Computed values

Compound & Space group & System & Method & Remark & Highest zone-center phonon frequency [cm-1] & experiment \\
\hline
trigonal GaSb$_2$BAs$_4$ & P3m1, no. 156 & on the lattice of GaAl2BAs4 & GGA-PBEsol & without LO-TO splitting & 587 & - \\
tetragonal cadmium mercury zinc selenide CdHgZn$_2$Se$_4$ & P$\bar{4}$2m, no. 111 & - & HSE06 & without LO-TO splitting & 196 & - \\
RuPt & Pm-3m & on the lattice of RuAl & PET-MAD-S 1.6 (machine-learned potential) & without LO-TO splitting & 216 & - \\
trigonal AlGeO$_3$ & P$\bar{3}$1m, no. 162 & at 5 GPa & r²SCAN & without LO-TO splitting & 846 & - \\
monoclinic SiO$_2$ & Cc, no. 9 & -0.8% biaxial strain in the (010) plane & GGA-PBEsol & without LO-TO splitting & 1222 & unstrained SiO2 (rutile (stishovite), P42/mnm): highest zone-centre phonon = 967 cm⁻¹ (Raman scattering) \\
Sr5AsP7 & Cm & - & r²SCAN & without LO-TO splitting & 439 & - \\
Sr2Ag & I4/mcm & - & vdW-DF3-opt1 & without LO-TO splitting & 118 & - \\
orthorhombic Lu-Ni-Ga compound Lu$_2$Ni$_2$Ga & Immm, no. 71 & - & r²SCAN & without LO-TO splitting & 226 & - \\
cubic Ti-Sn compound Ti$_3$Sn & Pm$\bar{3}$m, no. 221 & -0.5% uniaxial strain along [111] & HSEsol & without LO-TO splitting & 267 & - \\
Cd3HgSTe3 & P3m1 & -1.5% uniaxial strain along [11-20], other dimensions held & SOGGA11 & without LO-TO splitting & 259 & - \\
Rb4OBr2 & I4/mmm & - & r²SCAN & without LO-TO splitting & 250 & - \\
cubic Hg-Al compound HgAl$_2$ & Fm$\bar{3}$m, no. 225 & - & vdW-DF & without LO-TO splitting & 196 & - \\